Simulation summary

D022 TaAl₃, under uniaxial strain of +1% in the [110] direction / LDA / volume: 15.2 Å3/atom [experimental value: unstrained TaAl3 (I4/mmm): volume 15.75 Å³/atom (293 K, diffraction)]
RbAg3O2 (P-3m1) / PBE0 / theoretical bandgap: 3.15 eV
Pd₇Ni₂Cu₁₉ (P4/mmm) / GGA-PBE / maximum atom-resolved spin moment: 0.000 μ_B
GaAlAsSb (R3m), -1.5% biaxial strain in the (0001) plane / GGA-PBEsol / unit-cell parameter a: 4.109 angstrom / lattice parameter c: 20.64 angstrom / density: 4.843 g cm⁻³ / mean distance to the closest neighbouring atom: 2.493 angstrom / minimum distance from Al to its nearest neighbors: 2.492 angstrom / longest Al bond length in the first coordination shell: 2.667 angstrom
cubic ZnIn₂S₄ (Fd3̄m) / PET-OMat-S (machine-learned potential) / volume: 22.1 Å3/atom [experimental value: volume 21.21 Å³/atom (diffraction)]
InLi₇O₄ (C2/m) / revPBE / hole effective mass (harmonic mean over directions): 3.147 mₑ
WC-type HfS (P-6m2) / GGA-PBEsol / density: 10.54 g cm⁻³ / mean distance to the closest neighbouring atom: 2.579 angstrom / unit-cell parameter a: 3.353 angstrom / lattice parameter c: 3.407 angstrom / average nearest-neighbor distance at the 6-coordinate Hf site: 2.579 angstrom [experimental value: a = 3.375, c = 3.435 Å (hexagonal)]
GaVO₄ (Cmmm) / GGA-PBE / lowest q = 0 optical phonon frequency ν_opt (minus sign if imaginary): -387.8 cm-1